[DFT (PBE)] AuGa2 (Fm-3m): volume = 19.9 Å³ per atom [lab value: volume = 18.57 Å³/atom (diffraction)]